compound & symmetry & system & functional & remark & result & measured \\
\hline
TiFe2In & P4/mmm, no. 123 & - & BEEF-vdW & - & orbital moment of the most magnetic element 0.026 μB & - \\
Hf2ZnAl & Pmmm, no. 47 & - & PBEsol & - & density of states within about 0.2 eV of the Fermi level 0.694 states/eV per atom; mean Fermi velocity 3.549 10⁵ m/s & - \\
Mg2CdZnO4 & P3m1, no. 156 & -1.2% equibiaxial strain in (0001) & PBEsol+D4 & - & electron effective mass 0.25 electron masses & - \\
ScIn2YN4 & Pmm2, no. 25 & - & WC & doubtful: it includes the strain energy of another functional's geometry & formation energy -0.81 eV per atom & - \\
HfZrTi2S4Se4 & C2/m, no. 12 & - & LDA & doubtful: it includes the strain energy of another functional's geometry & formation energy -1.46 eV per atom & - \\
Y2Mo2C3 & C2/m, no. 12 & - & r2SCAN & - & density of states within about 0.2 eV of the Fermi level 0.276 states/eV per atom & - \\
MgZnS2 & P-4m2, no. 115 & +1.5% equibiaxial strain in (001) & HSE06 & - & volume 21.5 Å³ per atom & - \\
MgFeIrSn & F-43m, no. 216 & - & r2SCAN & - & formation energy -0.05 eV per atom & - \\
NiGaSe2 & P-4m2, no. 115 & at 6 GPa & PBEsol & - & volume 19.2 Å³ per atom & - \\
IrNi3SiGe & P-6m2, no. 187 & - & PBEsol & - & volume 12.1 Å³ per atom & - \\
C6F4I2 & P21/c, no. 14 & +1% equibiaxial strain in (001) & r²SCAN+D3(BJ) & - & volume 17.7 Å³ per atom & unstrained C6F4I2 (P21/c): volume 17.39 Å³/atom (180 K, diffraction) \\
Sr2SiCN4 & C2/m, no. 12 & -0.8% equibiaxial strain in (001) & r2SCAN & - & hole mass (harmonic mean over directions) 1.304 m_e; energy relative to the unstrained cell 0.625 meV/atom; mean in-plane stress, positive in tension -0.640 GPa & - \\
Ni2ZrSnO6 & R3, no. 146 & NSP calculation & LDA+U & doubtful: it includes the strain energy of another functional's geometry & energy relative to the ferromagnetic start 2076 meV per Ni atom & - \\
Ir2NiCuAl4 & Amm2, no. 38 & - & vdW-DF3-opt1 & - & density of states within about 0.2 eV of the Fermi level 0.316 states/eV per atom & - \\
Zr4InGa & C2/m, no. 12 & - & SevenNet-0 (machine-learned potential) & doubtful: it relaxed to a cell whose proportions differ from the given one's by over 8% & formation energy -0.32 eV per atom & - \\
SnZn5Te6 & P3m1, no. 156 & - & r2SCAN & - & density 5.438 g/cm³; mean distance to the nearest neighbour 2.677 Å; lattice constant a 4.336 Å; lattice constant c 22.72 Å; mean distance from the Sn site to its 4 nearest neighbours 3.103 Å & - \\